Computed values

Within PET-OMat-S (machine-learned potential), Ga3Ir3NbTa2 (space group Ama2) is found to have a formation energy of -0.5 eV per atom.
Within PET-OMat-S (machine-learned potential), LuScTl2Se4 (space group P2/m) is found to have a formation energy of -1.3 eV per atom.
Within GGA-PBEsol, ilmenite-type ZnSiO3 is found to have a shear modulus (Hill average) of 69.14 GPa, a Young's modulus (Hill average) of 186.6 GPa, an elastic constant C11 of 431.3 GPa, an elastic constant C12 of 162.9 GPa and an elastic constant C13 of 99.73 GPa.
Within HSE, Si3GeC6 (space group Cm) (-1.2% uniaxial strain along [100]) is found to have a theoretical band gap of 1.3 eV.
Within evGW0@PBEsol, Ti2N2S (space group Cmc21) (-2% uniaxial strain along [001]) is found to have a theoretical smallest direct gap of 3.137 eV.
Within GGA-PBEsol, Al6CuCoPt4 (space group I4/mmm) (+1% biaxial strain in the (001) plane) is found to have a volume of 14 Å³ per atom.
Ni5Zn (space group Cmmm) was studied in SevenNet-0 (machine-learned potential), where its bulk modulus equals 204 GPa.
Within GGA-PBEsol, RuRh8 (space group I4/mmm) (+1% biaxial strain in the (001) plane) is found to have a theoretical band gap of 0.0 eV.
Within mBEEF, PtFe3 (space group Immm) is found to have a density of states within about 0.2 eV of the Fermi level of 0.606 states/eV per atom, a mean Fermi velocity of 4.071 10⁵ m/s, a spin polarisation near the Fermi level of -59.57 % and a largest spin moment on one atom of 2.878 μB. Measurements on PtFe3 (Pm-3m) find an ordered moment of 2.7 μB (for Fe).
MnZrO4 (space group P21/c) (at 6 GPa) was studied in r²SCAN, where its longest distance from O to its first shell of neighbours equals 2.116 Å and its change in volume equals -2.650 %.
ScGe2SbTe5 (space group P3m1) (at 1 GPa) was studied in HSE, where its mean electron effective mass equals 0.55 electron masses.
Within CHGNet 0.3.0 (machine-learned potential), RhRb2CsO4 (space group I-4m2) (-2% uniaxial strain along [001]) is found to have a volume of 23 Å³ per atom.